Simulation summary

With SevenNet-0 (machine-learned potential), we obtain for a two-dimensional (2D) nanosheet of PdPtCl₄ (remark: doubtful: it relaxed to a cell whose proportions differ from the given one's by over 8%) an energy of formation of -0.48 eV per atom.
Calculations on the (11-20) facet of BaAlSi in P-6m2, no. 187 (8.6 Å film) with DFT-LDA (remark: doubtful: it includes the strain energy of another functional's geometry) yield a surface energy of 1.01 J/m².
Calculations on the (110) facet of Fe₂CoAl in P4/mmm, no. 123 (5.8 Å film) with BLYP yield a net moment of 1.54 μB per atom.
Calculations on the (100) surface of SrHfO3 in Pnma (8.7 Å film) with DFT (PBEsol) yield a calculated band gap of 3.64 eV. When SrHfO3 (Pnma) is measured, the band gap is 6.1 eV (film, spectroscopic ellipsometry).